Computed values

| Compound | Symmetry | Case | Theory | Average volume per atom [Å3/atom] | measured |
|---|---|---|---|---|---|
| cubic perovskite PbSnO3 | Pm-3m | at 4 GPa, started as Pmmm | DFT (PBE) | 13.6 | PbSnO3 (Fd-3m) at ambient pressure: volume 15.39 Å³/atom (diffraction) |
| ordered Hg0.5Zn0.5S | P3m1, no. 156 | biaxially strained by -2.4% in the (0001) plane | DFT (PBEsol) | 21.5 | - |